Crystal; Space group; System; Functional; Remark; Result; experimental value
C23H6F10O2S2; P-1, #2; -; HISS; -; computed smallest direct gap 2.171 eV; -
Pb4MnSe2Te3; I4mm, #107; ε_biax = +2.4% in the (001) plane; TASK; not the ground state; largest spin moment on one atom 4.624 μB; -
Sc6PtTe2; P-62m, #189; -; r2SCAN+SOC; -; volume 22.2 Å³/atom; -
aluminum; Im-3m, #229; pressure: 10 GPa; PET-OMat-S (machine-learned potential); -; volume 15.1 Å³/atom; Al (Fm-3m) at ambient pressure: volume 16.60 Å³/atom (diffraction)
Sr2CoGe; R3m, #160; under uniaxial strain of -2% in the [0001] direction; PBEsol+SOC; -; "density of states within about 0.2 eV of the Fermi level 1.043 states/eV per atom; energy relative to the unstrained cell 1.443 meV/atom; uniaxial stress, positive in tension -0.766 GPa"; -
Pt3Ag5; Cmmm; -; r²SCAN; -; elastic Debye temperature 212.5 K; -
kyanite (Al2SiO5); P-1; -2.4% uniaxial strain along [100]; r2SCAN+D4; -; hole mass (harmonic mean over directions) 2.571 m_e; -
C10H10F6IN2P; C2/m; -; RS-DDH; -; computed band gap 6.52 eV; -
Cu2HPSe4; P1, #1; in the unit cell of Cu2HPS4; HSE06; -; computed smallest direct gap 1.750 eV; -
NiCr2SnO6; R3, #146; ε_biax = -0.75% in the (11-20) plane; r²SCAN; -; "largest spin moment on one atom 2.900 μB; energy relative to the unstrained cell 1.421 meV/atom; mean in-plane stress, positive in tension -2.670 GPa"; -
Mg2GeTe4; I-42m; on the lattice of Mg2SiTe4; GW (G0W0@PBE); -; computed band gap 1.97 eV; -
FePdSe4; C2/m, #12; parallel spin alignment; LDA; -; volume 18.2 Å³/atom; -
ZrNb4; C2/m; -; r2SCAN+SOC; -; density of states within about 0.2 eV of the Fermi level 1.493 states/eV per atom; -
MoPt2-type VPt2; -; -; PET-OMat-S (machine-learned potential); -; volume 14.7 Å³/atom; volume 14.39 Å³/atom (diffraction)
Zr8OsRu; P-1, #2; under uniaxial strain of -1.6% in the [001] direction; PBEsol+DMFT; -; "largest lasting moment of a d shell in the paramagnet 0.078 μB; largest instantaneous moment of a d shell 1.481 μB; mass enhancement of the quasiparticles 1.008"; -
Ba3Mg2Cu2As4; P-3m1, #164; under uniaxial strain of +1% in the [11-20] direction; HSE06; -; "lattice constant a 4.427 Å; lattice constant c 16.84 Å; density 5.128 g/cm³; mean distance to the nearest neighbour 2.814 Å; shortest distance from Mg to its first shell of neighbours 2.681 Å; longest distance from Mg to its first shell of neighbours 2.709 Å"; -
KAg3CdC6N6; P312, #149; ε_biax = +1% in the (0001) plane; PBE0; -; computed band gap 4.36 eV; -
RbCdBiBr6; P312, #149; -; PET-OMAD-S (machine-learned potential); -; volume 37.7 Å³/atom; -
GeGaBiSe; P3m1, #156; in the unit cell of GeGaSbSe; PET-OMat-S+D3(BJ) (machine-learned potential); -; bulk modulus 40 GPa; -
Rb2ScRuO6; Fm-3m; -; LDA (VWN); -; computed band gap 0.00 eV; -
ZrTi2Pt2NiGe3; Imm2, #44; -; PET-OMat-S+D3(BJ) (machine-learned potential); -; volume 17.1 Å³/atom; -
anatase-type zirconium dioxide; -; -; SCAN+rVV10; doubtful: it includes the strain energy of another functional's geometry; formation energy -3.82 eV/atom; ZrO2 (phase not stated): formation enthalpy -1100.8 kJ/mol (298 K)
KAgPtF6; P312, #149; ε_biax = +2% in the (0001) plane; r²SCAN; -; "median energy of the optical transitions 7.275 eV; energy relative to the unstrained cell 2.616 meV/atom; mean in-plane stress, positive in tension 1.204 GPa"; -
V2WFe; Fm-3m, #225; -; OFR2; -; volume 12.9 Å³/atom; -
Ta3W4; R3m, #160; -; r²SCAN; -; volume 16.7 Å³/atom; -
Zr2Ta2NbCo; C2/m, #12; under uniaxial strain of +2% in the [001] direction; PET-OMAD-S (machine-learned potential); -; "energy relative to the unstrained cell 2.022 meV/atom; uniaxial stress, positive in tension 1.778 GPa"; -
Ga2AlN3; F222; -; PBEsol; -; volume 11.1 Å³/atom; -
AuPbSb; F-43m, #216; -; optB88-vdW; -; computed band gap 0.00 eV; -
C5H5Br5; P21/c, #14; pressure: 2 GPa; rVV10; without LO-TO splitting; highest zone-center phonon 3075 cm-1; -
Ga2AlB2As5; Cm, #8; ε_biax = -1% in the (010) plane; r²SCAN; -; "lattice constant a 19.56 Å; lattice constant b 3.757 Å; lattice constant c 5.246 Å; density 5.029 g/cm³; mean distance to the nearest neighbour 2.205 Å; shortest distance from B to its first shell of neighbours 2.079 Å"; -
Cd7Se3Te4; R3m, #160; shear strain of +2.4% between the [1-100] and [0001] directions; r²SCAN; -; "energy relative to the unstrained cell 0.746 meV/atom; shear stress 0.306 GPa"; -
α-vanadium(V) oxide; -; -; HSE06; doubtful: it relaxed to a cell whose proportions differ from the given one's by over 8%; volume 13.5 Å³/atom; volume 12.80 Å³/atom (292 K, diffraction)